First-principles data

Crystal; Space group; Case; Functional; Remark; Result; experiment
Sc2LuAlO6; P-6m2, #187; -; SCAN; -; mean electron mass 0.59 m_e; -
GeSi2; P3m1, #156; -; r²SCAN; -; "density 3.408 g/cm³; mean distance to the nearest neighbour 2.380 Å; lattice constant a 3.880 Å; lattice constant c 19.25 Å; mean distance from the Ge site to its 4 nearest neighbours 2.406 Å"; -
WVGe2Si2; P4mm, #99; -; r²SCAN; -; "density 8.704 g/cm³; mean distance to the nearest neighbour 2.585 Å; lattice constant a 3.230 Å; lattice constant c 7.977 Å; mean distance from the V site to its 10 nearest neighbours 2.617 Å"; -
Ni5Pd3; I4/mmm, #139; (001)-plane biaxial strain: +0.5%; PBEsol; -; net moment 0.58 μB/atom; -
CuCo2S4; Fd-3m; at 2.5 GPa; PBEsol; without LO-TO splitting; top optical phonon 426 cm-1; -
GeS; R3m; -; rev-vdW-DF2; without LO-TO splitting; top optical phonon 192 cm-1; -
paraelectric cesium dihydrogen phosphate; -; under uniaxial strain of -4.5% in the [001] direction; PET-MAD-S 1.6 (machine-learned potential); -; volume 14.2 Å³/atom; unstrained CsH2PO4 (P21/m): volume 14.67 Å³/atom (diffraction)
Ga2PAs; P-4m2; +1% biaxial strain in the (100) plane; PBE; -; mean electron mass 0.04 m_e; -